At the r²SCAN level, Ba3YSb3 (C2/c, monoclinic) shows a lattice parameter a of 10.70 Å, a lattice constant b of 13.73 Å and a unit-cell parameter c of 8.651 Å.
At the HLE17 level, SrAlSiH(11-20) (P3m1, trigonal) (8.4 Å thick film) shows a VBM depth below vacuum of 4.76 eV.
At the PET-OMAD-S (machine-learned potential) level, a neutral Zn-site vacancy (VZn) (site 1 of 4) in SrCa3Zn8 (P3m1, trigonal) (36-atom simulation cell, with respect to the elemental phases) shows a formation energy of 1.43 eV.
According to PET-OMat-S (machine-learned potential), a neutral Co vacancy (site 3 of 3) in TaMoCo5Al (Amm2) (32-atom cell, from the pure elements) has a formation energy of 1.26 eV.
Experiment gives CsO4Br (I41/amd) a volume of 20.42 Å³/atom (diffraction). At the HSE06 level, CsO4Br (I41/amd, tetragonal) shows a cell volume per atom of 21.3 Å³ per atom.
At the PBEsol level, RbGeVCl6 (P312) shows a lattice parameter a of 6.514 Å, a unit-cell parameter c of 7.159 Å, a density of 2.662 g/cm^3, a mean NN distance of 2.491 Å and a minimum distance between any two atoms of 2.365 Å.
At the r²SCAN level, Sn substituting for P (site 4 of 4) in InAl2BP4 (Pm) (1 in 16) (remark: doubtful) shows a net magnetic moment of the simulation cell (spin only) of 0.500 μ_B and a largest on-site spin moment of 0.078 μ_B.
At the r²SCAN level, RuRh2 (I4/mmm, tetragonal) shows a lattice parameter a of 2.681 Å, a unit-cell parameter c of 11.39 Å, a density of 12.45 g/cm^3, a mean NN distance of 2.652 Å and a minimum distance between any two atoms of 2.652 Å.
At the PBEsol level, MgSc2Zn (P4mm) shows a cell volume per atom of 20.5 Å³ per atom.
At the HSE06 level, the (010) surface of SrVO3 (P21/m) (5.9 Å film) shows a magnetic moment per atom of 0.20 μ_B/atom.
At the HSE06 level, NaBeSb (P63/mmc, hexagonal) shows a computed largest gap near E_F of 1.494 eV and a computed HOMO-LUMO gap of 1.494 eV.
According to mTASK, a substitutional Cs impurity at the Fr site (CsFr) in FrLiMgTe2 (I-4m2, tetragonal) (substituted fraction x = 1/5) has a computed largest gap near E_F of 4.478 eV and a computed HOMO-LUMO gap of 4.478 eV.
According to PBEsol, arsenopyrite-type iridium dinitride has a computed bandgap energy of 0.40 eV.
At the OFR2 level, AlB2-type hafnium diboride (P6/mmm, hexagonal) shows a DOS within ~0.4 eV of E_F of 0.099 states/eV per atom.
According to PBEsol, NbPt4Pd2(110) (C2/m, monoclinic) (10.7 Å thick film) has a DOS within ~0.2 eV of E_F of 0.730 states/eV per atom.
According to RPA@PBEsol, ZrTaCo3Ni (R3m) (remark: doubtful: it includes the strain energy of another functional's geometry) has a formation enthalpy of -0.21 eV per atom.